Computed values

Compound & Symmetry & System & lab value & Functional & Remark & Result \\
\hline
Nb2Mo2MnBeAlSi & Ima2 & - & - & r2SCAN meta-GGA & - & atomic volume 14.4 Å3/atom \\
LiSr2(SO4)2(OH) & P31 & - & - & DFT (PBEsol) & - & magnetization M 0.00 Bohr magnetons per atom \\
Ca7La16BeSn8O48 & P1 & - & - & HSE06 hybrid DFT & - & calculated E_g 5.74 eV \\
Cu2Ga2SeS3 & C2 & - & CuGaS1.5Se0.5 (alloy, I-42d): optical gap = 2.14 eV (absorption) & HSE06 hybrid DFT & - & calculated direct gap E_g^dir 1.94 eV; calculated E_g (with SOC) 1.93 eV; theoretical density 4.65 g/cc; energy relative to the most stable decomposition products 5 meV atom⁻¹ \\
GaGeSe & R-3m & - & - & r2SCAN+rVV10 & - & magnetization M 0.00 Bohr magnetons per atom \\
SrCu9Al4 & R3c & (10-17) facet & - & r2SCAN meta-GGA & - & surface energy σ 1.51 J m-2 \\
WRu6Si & P-6m2 & - & - & r2SCAN, from the Fermi surface & - & average Drude plasma frequency 3.32 eV \\
L10 CuAu & - & (101) facet & - & r2SCAN meta-GGA & - & surface energy σ 1.12 J m-2 \\
YCuSi & P63/mmc & - & - & r2SCAN meta-GGA & - & average vacancy-set energy 2.11 eV \\
Al2V4O13 & C2/m & - & - & r2SCAN meta-GGA & - & bulk modulus B_0 108 GPa \\
NaBiNiTeO6 & R3 & - & - & HSE06 hybrid DFT & - & atomic volume 12.1 Å3/atom \\
NASICON-type silver titanium phosphate & - & - & - & HSE06 hybrid DFT & - & magnetization M 0.00 Bohr magnetons per atom \\
Zr4TiZnSb2 & I4/mcm & - & - & r2SCAN meta-GGA & - & ΔH_f -0.67 eV/atom \\
MgAl2Se4 & R-3m & - & - & r2SCAN+rVV10 & - & calculated direct gap E_g^dir 1.74 eV \\
Pt5Ag4B & P31m & - & - & r2SCAN meta-GGA & - & shear modulus of elasticity 55 GPa; modulus of elasticity 151 GPa \\
Hg2Zn5Al2Se6S4 & P-4m2 & - & - & r2SCAN+rVV10 & - & magnetization M 0.00 Bohr magnetons per atom \\
SrPd4O5 & I4/m & - & - & DFT (PBEsol) & - & calculated E_g 0.00 eV \\
Be11Al2Si11P24 & P1 & (100) surface & - & r2SCAN meta-GGA & may be polar & surface energy σ 1.45 J m-2 \\
Pr2Si2O7 (praseodymium disilicate) & P-1 & - & Pr2Si2O7 (P41): density = 5266 kg/m³ & HSE06 hybrid DFT & - & theoretical density 5.14 g/cc; energy relative to the most stable decomposition products 16 meV atom⁻¹ \\
TiO2 (titania) & C2/m & - & TiO2 (anatase, I41/amd): smallest direct gap = 3.5 eV & HSE06 hybrid DFT & - & calculated direct gap E_g^dir 3.87 eV \\
Mn4VN5 & I-4 & - & - & r2SCAN meta-GGA & - & largest atomic magnetic moment 3.33 Bohr magnetons; magnetisation μ_0M 0.00 T; energy advantage of parallel spin alignment over the best alternative arrangement -226 meV per magnetic atom \\
B20 ruthenium monosilicide & - & - & band gap = 0.31 eV (activated resistivity), band gap = 0.26 eV (electrical transport) & QSGW with the vertex & - & vertex-corrected QSGW band gap 0.35 eV; smallest direct gap in vertex-corrected quasiparticle self-consistent GW 0.47 eV \\
CuBe3AlO5 & P63mc & (10-11) surface & - & r2SCAN meta-GGA & may be polar & surface energy σ 1.60 J m-2 \\
ThTa26C27 & Fm-3m & - & - & r2SCAN meta-GGA & - & bulk modulus B_0 323 GPa \\